Calculated properties

[r2SCAN] Cu₂PbO₂ (C2/c): atomic volume = 15.1 Å3/atom [experiment: volume = 15.08 Å³/atom (diffraction)]
[vdW-DF] MgV2O6 (C2/m), at 8 GPa: atomic volume = 10.9 Å3/atom [experiment: MgV2O6 (C2/m) at ambient pressure: volume = 11.28 Å³/atom (diffraction)]
[PBEsol] GaAl₂B₂As₅ (Imm2), -3% strain along [100], no Poisson relaxation: E_strain = 9.624 meV/atom, uniaxial stress σ (positive in tension) = -5.647 GPa
[PBEsol] HgZnSe₂ (P3m1), +3% [11-20]/[1-100] shear strain: wavenumber of the lowest-lying optical phonon at the Brillouin zone centre (negative if imaginary) = 28.52 1/cm
[SevenNet-l3i5 (machine-learned potential)] TaNb₂AsO₁₀ (P4mm) (remark: without LO-TO splitting): highest-frequency Γ mode without LO–TO splitting = 993 1/cm
[PBE] C15 NbCr2 (Fd-3m), +2% biaxial strain in the (001) plane: volumetric mass density = 7.722 g/cm^3, average distance from each atom to its closest neighbor = 2.573 Å, minimum first-shell coordination distance d_min of Cr = 2.447 Å, d_max from Cr to its first coordination shell = 2.503 Å, relative change in the (001) interplanar spacing = -2.626 % [experiment: unstrained NbCr2 (Fd-3m): density = 7.7 g/cm³]
[PBEsol] LiMgH₂ (P4/mmm), at a pressure of 10 GPa: second-order elastic constant C13 = 30.10 GPa, second-order elastic constant C33 = 109.9 GPa, second-order elastic constant C44 = 9.91 GPa, Poisson's ratio (Voigt–Reuss–Hill average) = 0.349, isotropic aggregate V_P = 8.251 km/s, isotropic aggregate V_S = 3.975 km/s
[PBE] Li2Ag4ZnPb (R-3m), -1.2% biaxial strain in the (0001) plane: density of electronic states g(E) within roughly 0.2 eV on either side of the Fermi level = 0.279 states/eV per atom, E_strain = 2.003 meV/atom, mean in-plane stress σ_∥ (positive = tensile) = -1.451 GPa